How well do first-principles methods describe Sr3NiRhO6 (R-3c)?

Debye temperature. Calculations give 440 K with r²SCAN+U. Measurements give 290 K (polycrystal, calorimetric, relaxation calorimetry).

Lattice constant a. Calculations give 9.674 Å with PBE+U. Measurements give 9.595 Å (K4CdCl6 type) and 9.588 Å (K4CdCl6-derived rhombohedral, ceramic, hexagonal setting, x-ray diffraction).

Lattice constant c. Calculations give 11.17 Å with PBE+U. In the lab it is 11.062 Å (K4CdCl6 type), 11.061 Å (K4CdCl6-derived rhombohedral, ceramic, hexagonal setting, x-ray diffraction) and 11.062 Å (powder X-ray diffraction).